| Formula | Symmetry | System | Theory | Remark | Average volume per atom [Å3/atom] | experiment |
|---|---|---|---|---|---|---|
| trigonal Pd2AsTe3 | P-3m1 | - | HSE06 | - | 23.0 | - |
| C5H3Br2N | Fmm2 | - | LDA | - | 13.0 | - |
| alpha-SnSe | Pnma | - | r2SCAN+rVV10 | - | 27.4 | SnSe (Fm-3m): volume 27.27 Å³/atom (diffraction) |
| Rb2MoBr6 | Fm-3m | - | HSE06 | - | 33.9 | - |
| hexagonal Al2CuInO4 | P-6m2 | - | LDA | - | 10.5 | - |
| monoclinic AlAgSTe | C2 | ordered I212121 structure | PBEsol | - | 24.9 | - |
| NaCl-type GaTe | - | - | MACE-MPA-0 (machine-learned potential) | - | 26.0 | GaTe (C2/m): volume 29.94 Å³/atom (diffraction) |
| rhombohedral ZnScInO4 | R3m | +2% (0001) biaxial strain | PBEsol | - | 12.8 | - |
| Mg3Cu2Zn2P4 | P-3m1 | -1.6% uniaxial strain along [11-20] | r2SCAN | - | 16.1 | - |
| rhombohedral Al4PtCoRh2 | R-3m | -1% (0001) biaxial strain | MACE-MPA-0 (machine-learned potential) | - | 13.2 | - |
| cubic InCo7 | Fm-3m | pressure: 7.5 GPa | PBEsol | - | 11.1 | - |
| cubic PtHf3 | Pm-3n | - | HSE06 | - | 19.6 | - |
| rhombohedral TiMn2CoO6 | R3 | - | PET-OMat-S (machine-learned potential) | - | 10.7 | - |
| monoclinic NiCoTa2Si4 | Pm | - | r2SCAN | - | 12.9 | - |
| In6P3BiSb2 | P3m1 | - | LDA | - | 29.4 | - |
| tetragonal Ni5Sc4Y | P4/mmm | - | PBEsol | - | 15.9 | - |
| trigonal PtNa2F6 | P-3m1 | - | rev-vdW-DF2 | - | 12.8 | - |
| tetragonal B2PSb | I-42d | - | PBEsol | - | 14.3 | - |
| B4As3P | P-43m | - | B1WC | - | 12.9 | - |
| monoclinic MnCdSe2 | Cm | +0.8% (001) biaxial strain | PET-OMat-S (machine-learned potential) | - | 28.0 | - |
| triclinic Fe2La2SiGe3 | P1 | - | PET-OMat-S (machine-learned potential) | - | 19.2 | - |
| monoclinic WMoTa2N2 | P21/m | - | r2SCAN | - | 12.4 | - |
| rhombohedral In2Li3 | R-3m | +1% (0001) biaxial strain | PBEsol | - | 18.7 | unstrained In2Li3 (R-3m): volume 19.18 Å³/atom (diffraction) |
| tetragonal NiMn7 | I4/mmm | - | MACE-MPA-0 (machine-learned potential) | not the ground state | 11.3 | - |